Within DFT-LDA, ordered Mg0.2Hg0.8Se0.2Te0.8 (#44) is found to have a V/N of 32.4 Å3/atom.
Within r2SCAN meta-GGA, chromium gallium carbide (#160) is found to have a V/N of 10.9 Å3/atom.
Within BEEF-vdW, CdI2-type silicon disulfide is found to have a V/N of 19.6 Å3/atom. In experiments on SiS2 (I-42d), the volume is 21.34 Å³/atom (diffraction).
Within optB88-vdW, MgZrCo (#63) (at 9 GPa) is found to have a V/N of 16.7 Å3/atom.